First-principles data

crystal  symmetry  case  theory  remark  result  measured
3R-CuScO2  -  Ga substitutional on Sc, 1 in 7  mTASK  -  calculated maximum bandgap in the neighbourhood of the Fermi energy 3.110 eV; calculated energy separation between the highest filled and lowest empty states 3.110 eV  undoped CuScO2 (3-layer polytype, R-3m): optical gap 3.88 eV (powder, UV-vis absorption spectra)
akimotoite (magnesium metasilicate)  -  Te substitutional on Si, 1 in 8  HISS  -  calculated maximum bandgap in the neighbourhood of the Fermi energy 5.232 eV; calculated energy separation between the highest filled and lowest empty states 5.232 eV  undoped MgSiO3 (enstatite, Pbca): band gap 8.8 eV (300 K, normal-incidence specular reflectance)
fluorite ceric oxide  -  W substitutional on Ce, 1 in 16  AM05  -  calculated maximum bandgap in the neighbourhood of the Fermi energy 1.903 eV; calculated energy separation between the highest filled and lowest empty states 0.000 eV  undoped CeO2 (Fm-3m): band gap 3.2 eV (approximate value)
Cu2BaO2  I41/amd, tetragonal  Cs substitutional on Ba, 1 in 6  PBEsol  doubtful: it relaxed to a cell whose proportions differ from the given one's by over 8%  calculated maximum bandgap in the neighbourhood of the Fermi energy 1.511 eV; calculated energy separation between the highest filled and lowest empty states 0.000 eV  -
BaAl4S7  Pmn21  As substituting for S (site 3 of 4), 1 in 14  HSE06  -  calculated maximum bandgap in the neighbourhood of the Fermi energy 1.620 eV; calculated energy separation between the highest filled and lowest empty states 1.620 eV; total spin moment per cell 1 Bohr magnetons; maximum spin magnetic moment on a single atom 0.394 Bohr magnetons  -
AlCuSTe  I212121, orthorhombic  Cd substitutional on Al, 1 in 8  HSE06  -  calculated maximum bandgap in the neighbourhood of the Fermi energy 1.517 eV; calculated energy separation between the highest filled and lowest empty states 0.000 eV  -
PdRa2O3  Immm, orthorhombic  neutral O-site vacancy (next to 1 Pd), 30-atom cell  r2SCAN+rVV10  -  calculated maximum bandgap in the neighbourhood of the Fermi energy 0.434 eV; calculated energy separation between the highest filled and lowest empty states 0.434 eV  -
stannite Cu2CdSnSe4  I-42m  S substituting for Se, 1 in 16  LDA  -  calculated maximum bandgap in the neighbourhood of the Fermi energy 0.382 eV; calculated energy separation between the highest filled and lowest empty states 0.000 eV  undoped Cu2CdSnSe4 (tetragonal, I-42m): band gap 0.89 eV
TaNbV2O10  P1  neutral O vacancy (site 7 of 10), 28-atom cell  HSE06  -  calculated maximum bandgap in the neighbourhood of the Fermi energy 2.062 eV; calculated energy separation between the highest filled and lowest empty states 2.062 eV; total spin moment per cell 2 Bohr magnetons; maximum spin magnetic moment on a single atom 0.820 Bohr magnetons  -
Bi2ZnO4  C2/m, monoclinic  Ge substitutional on Bi, 1 in 8  HSE06  -  calculated maximum bandgap in the neighbourhood of the Fermi energy 1.912 eV; calculated energy separation between the highest filled and lowest empty states 1.912 eV; total spin moment per cell 1 Bohr magnetons; maximum spin magnetic moment on a single atom 0.161 Bohr magnetons  -
β-bismuth orthotantalate  -  Lu substitutional on Ta (site 1 of 2), 1 in 4  DD-PBE0  -  calculated maximum bandgap in the neighbourhood of the Fermi energy 2.240 eV; calculated energy separation between the highest filled and lowest empty states 2.161 eV  undoped BiTaO4 (P-1): band gap 3.06 eV (powder, UV-vis diffuse reflectance)
Al5In2P4As3  R3m, rhombohedral  neutral P-on-As antisite (site 1 of 3), 42-atom cell  HSE06  -  calculated maximum bandgap in the neighbourhood of the Fermi energy 1.448 eV; calculated energy separation between the highest filled and lowest empty states 1.448 eV  -
ZnBa2N2  I4/mmm, tetragonal  neutral O interstitial, 25-atom cell  PBE0  doubtful: the moment doesn't fit the electron count, so bands are partly filled on this k-mesh  calculated maximum bandgap in the neighbourhood of the Fermi energy 0.688 eV; calculated energy separation between the highest filled and lowest empty states 0.000 eV; total spin moment per cell 1.749 Bohr magnetons; maximum spin magnetic moment on a single atom 0.278 Bohr magnetons  -
chalcopyrite copper aluminum selenide  I-42d, tetragonal  Fe substitutional on Cu, 1 in 8  HSE06  doubtful  calculated maximum bandgap in the neighbourhood of the Fermi energy 1.299 eV  undoped CuAlSe2 (chalcopyrite, I-42d): band gap 2.67 eV
Mo2Nb2O11  R-3m, rhombohedral  W substitutional on Mo, 1 in 4  r2SCANh  -  calculated maximum bandgap in the neighbourhood of the Fermi energy 3.391 eV; calculated energy separation between the highest filled and lowest empty states 3.391 eV  -
ordered Sc0.5In0.5N  P4mm, tetragonal  -  DD-RSH-CAM  -  calculated maximum bandgap in the neighbourhood of the Fermi energy 1.698 eV; calculated energy separation between the highest filled and lowest empty states 1.698 eV  -
Si15Cl  Cm, monoclinic  far pair  B3PW91  doubtful  calculated maximum bandgap in the neighbourhood of the Fermi energy 0.873 eV; calculated energy separation between the highest filled and lowest empty states 0.873 eV  -
ScBa2AsO6  Fm-3m, cubic  -  HSE06  -  calculated maximum bandgap in the neighbourhood of the Fermi energy 4.641 eV; calculated energy separation between the highest filled and lowest empty states 4.641 eV  -
HfSiC2  P63mc, hexagonal  Al substitutional on Si (site 1 of 2), 8.33% Al  HSE06  doubtful: differences from other cells or methods may come from unequal k-meshes, smearings or other settings  calculated maximum bandgap in the neighbourhood of the Fermi energy 1.110 eV  -
baddeleyite titanium(IV) oxide  -  -  vdW-DF3-opt1  -  calculated maximum bandgap in the neighbourhood of the Fermi energy 2.262 eV; calculated energy separation between the highest filled and lowest empty states 2.262 eV  TiO2 (TiO2(B)): band gap 3.0 eV (n-type)
lanthanum yttriate (LaYO3)  P-6m2, hexagonal  neutral La-site vacancy, 45-atom cell  HSE06  -  calculated maximum bandgap in the neighbourhood of the Fermi energy 3.024 eV; calculated energy separation between the highest filled and lowest empty states 0.000 eV; total spin moment per cell 3 Bohr magnetons; maximum spin magnetic moment on a single atom 0.187 Bohr magnetons  -
BiScK2Te4  P2/m, monoclinic  Se substitutional on Te (next to 2 Bi, 3 K and 1 Sc), 1 in 16  r2SCAN  -  calculated maximum bandgap in the neighbourhood of the Fermi energy 1.785 eV; calculated energy separation between the highest filled and lowest empty states 1.785 eV  -
KAs4O6Br  P6/mmm, hexagonal  neutral native Br interstitial, 36-atom cell  HSE06  -  calculated maximum bandgap in the neighbourhood of the Fermi energy 2.604 eV; calculated energy separation between the highest filled and lowest empty states 1.524 eV; total spin moment per cell 1 Bohr magnetons; maximum spin magnetic moment on a single atom 0.395 Bohr magnetons  -
Zn2SiO4-V  Imma  As substituting for Si, 1 in 4  DD-RSH-CAM  doubtful  calculated maximum bandgap in the neighbourhood of the Fermi energy 2.350 eV  undoped Zn2SiO4 (willemite, R-3): band gap 5.4 eV
Ba2LuInSe5  P21  neutral In vacancy, 36-atom cell  HSE06  doubtful  calculated maximum bandgap in the neighbourhood of the Fermi energy 1.211 eV  -
SrBi2O4  C2/m  -  SCAN  -  calculated maximum bandgap in the neighbourhood of the Fermi energy 2.900 eV; calculated energy separation between the highest filled and lowest empty states 2.900 eV  -
CdZnSiO4  Cm  Au substituting for Zn (3-fold site), 1 in 4  DD-RSH-CAM  -  calculated maximum bandgap in the neighbourhood of the Fermi energy 3.324 eV; calculated energy separation between the highest filled and lowest empty states 3.324 eV; total spin moment per cell 1 Bohr magnetons; maximum spin magnetic moment on a single atom 0.460 Bohr magnetons  -
Te2O3F2  P-1, triclinic  -  HSE06+D3  -  calculated maximum bandgap in the neighbourhood of the Fermi energy 4.816 eV; calculated energy separation between the highest filled and lowest empty states 4.816 eV  -
Zn7S3Se4  R3m, rhombohedral  Bi substitutional on Se (site 2 of 4), 1 in 12  r2SCAN  doubtful: the moment doesn't fit the electron count, so bands are partly filled on this k-mesh  calculated maximum bandgap in the neighbourhood of the Fermi energy 0.766 eV; calculated energy separation between the highest filled and lowest empty states 0.000 eV  -
IrS2O8  C2/m  Cl substituting for O (site 1 of 3), 1 in 24  r2SCAN+D3(BJ)  -  calculated maximum bandgap in the neighbourhood of the Fermi energy 1.915 eV; calculated energy separation between the highest filled and lowest empty states 0.024 eV  -
In3Sc4N7  Imm2, orthorhombic  -  TM  -  calculated maximum bandgap in the neighbourhood of the Fermi energy 1.158 eV; calculated energy separation between the highest filled and lowest empty states 1.158 eV  -
AgZnInSe3  Cm  Tl substituting for In, 1 in 6  r2SCAN0  -  calculated maximum bandgap in the neighbourhood of the Fermi energy 1.742 eV; calculated energy separation between the highest filled and lowest empty states 1.742 eV  -